Computed values

Sn2VO3(BO3) (P21) by r2SCAN+rVV10 → largest site-resolved magnetic moment 1.47 Bohr magnetons, net magnetization 0.00 T, energy gain of the FM state over the most stable alternative spin configuration -4 meV per magnetic atom
ZnAl2S4 (R32), (10-11) surface by DFT-r2SCAN → surface energy per unit area 0.30 J/m^2
BaMgTiTe4 (I-4) by r2SCAN+rVV10 → computed minimum direct band gap 1.04 eV
orthorhombic HfAl3Si (Cmcm, no. 63) by DFT-r2SCAN → enthalpy of formation -0.20 eV atom⁻¹
trigonal CsBa2Au2Bi (01-11) (P-3m1, no. 164) by r2SCAN+rVV10 (remark: perhaps lowered by a distortion) → surface energy per unit area 0.46 J/m^2
monoclinic LaCu2O4 (C2/c, no. 15) by r2SCAN+U → enthalpy of formation -1.87 eV atom⁻¹
tetragonal MnGaSi (P4/nmm, no. 129) by DFT-r2SCAN → magnetic moment 0.75 μB/atom
monoclinic VPdAu3 (Cm, no. 8), double counting: fixed, bands: r2scan, kelvin: 600 by r2SCAN+DMFT at 600 K with a fixed double counting → relative DMFT spectral weight of the magnetic ions at the poorer gap edge (taken as 0 for no gap or a gap set by a wide band) 0.00 %
tetragonal CsN3 (I4/mcm) by DFT-r2SCAN → magnetic moment 0.00 μB/atom
hexagonal PbTaS2 (P63/mmc, no. 194) by r2SCAN+rVV10 → computed band gap 0.00 eV [expt.: band gap = 0 eV (a metal, no gap)]
rhombohedral FeRu (02-21) (R-3m, no. 166) by DFT-r2SCAN → work function 4.62 eV
trigonal In2Si (P-3m1, no. 164) by DFT-r2SCAN → crystallographic density Dx 5.71 g/cm^3, cohesive energy (E_coh) 3.15 eV atom⁻¹, DOS at EF 0.26 per eV per atom
monoclinic SrTi4V3O12 (C2/m, no. 12) by r2SCAN+U → enthalpy of formation -2.98 eV atom⁻¹
Li3In3Sn5 (P-43m), (110) surface by DFT-r2SCAN → surface energy per unit area 0.55 J/m^2
trigonal MnBi2 (P-3m1, no. 164) by r2SCAN+rVV10 → enthalpy of formation 0.13 eV atom⁻¹
MnWO4(SeO3) (P21/c) by r2SCAN+U+rVV10 → magnetic moment 0.00 μB/atom
trigonal YBiIn2O6 (P31m, no. 157) by r2SCAN+rVV10 → magnetic moment 0.00 μB/atom
triclinic Fe2Sn13 (P-1, no. 2) by DFT-r2SCAN → shear modulus 18 GPa, Young's modulus 48 GPa
orthorhombic Ba2Sr3(BO3)3Br (C2221, no. 20) by DFT-r2SCAN → magnetic moment 0.00 μB/atom
rhombohedral ordered Cs0.25Rb0.75Au (R-3m, no. 166) by DFT-HSE06 → computed band gap 2.58 eV
Co3Si5 (R-3m), compare: mixture by BEEF-vdW against the same mixture relaxed again → E(compound) − E(competing-phase mixture) in BEEF-vdW 23 meV/atom
tetragonal W3Sn2 (P4/mmm, no. 123) by DFT-r2SCAN → enthalpy of formation 0.34 eV atom⁻¹
orthorhombic Ni2MoO6 (Pbcn, no. 60) by r2SCAN+U → crystallographic density Dx 5.80 g/cm^3, formation energy ΔEcp relative to the most competing phases 125 meV/atom
Nd2PdPb (P42/mnm) by DFT-r2SCAN → mean atomic volume 29.1 A^3/atom